| crystal | symmetry | system | measured | functional | volume per atom [Å^3/atom] |
|---|---|---|---|---|---|
| orthorhombic CaIrO3 | Cmcm, No. 63 | biaxially strained by -0.8% in the (001) plane | unstrained CaIrO3 (Cmcm): volume 11.34 Å³/atom (diffraction) | SevenNet-l3i5 (machine-learned potential) | 11.6 |